Computed values

yttrium orthotantalate (No. 115), 4.5 GPa by GGA-PBEsol → harmonic average of the effective mass of holes over crystal directions 1.311 m_0
SbGaP2 (P3m1) by GGA-PBEsol → formation energy 0.0 eV per atom
CsCr3TaO9 (Pmn21) by PBE+U → maximum local spin moment 2.450 μ_B
Ag3SBr (R3), on the lattice of Ag3SI by GGA-PBEsol (remark: doubtful) → harmonic average of the effective mass of holes over crystal directions 1.115 m_0
beta-quartz silicon(IV) oxide, ε_[1-100] = +3%, uniaxial by HSE06 → calculated E_g^dir 7.527 eV [measured: unstrained SiO2 (P42/mnm): optical gap = 8.75 eV (single crystal, 290 K, optical absorption threshold)]
Ge2TiZr (No. 59) by PET-OMat-S (machine-learned potential) → lowest optical phonon frequency at Γ (imaginary shown as negative) -26.30 cm-1
N2VW (No. 31), +1.5% (001) biaxial strain by r²SCAN → density of states N(E) averaged over approximately E_F ± 0.2 eV 0.638 states/eV per atom, strain energy 3.584 meV per atom, mean in-plane normal stress in the tension-positive convention 3.959 GPa
Hf6BiSb (P-6m2) by PET-OMat-S (machine-learned potential) → formation energy -0.1 eV per atom
ditantalum pentoxide (No. 65), ε_[010] = -2%, uniaxial by GGA-PBE → strain energy 4.897 meV per atom, σ_uniaxial (tensile > 0) -5.413 GPa
Ga2LiPd (No. 225) by vdW-DF2 → calculated VBM–CBM gap 0.0 eV
rutile germanium(IV) oxide (No. 136) by PBE+D3(BJ) → calculated E_g^dir 1.074 eV [measured: band gap = 4.68 eV (rutile)]
CSi11 (No. 8), under +1.5% shear between [010] and [001] by r²SCAN → density of states N(E) averaged over approximately E_F ± 0.4 eV 0.057 states/eV per atom, strain energy 0.845 meV per atom, shearing stress 0.988 GPa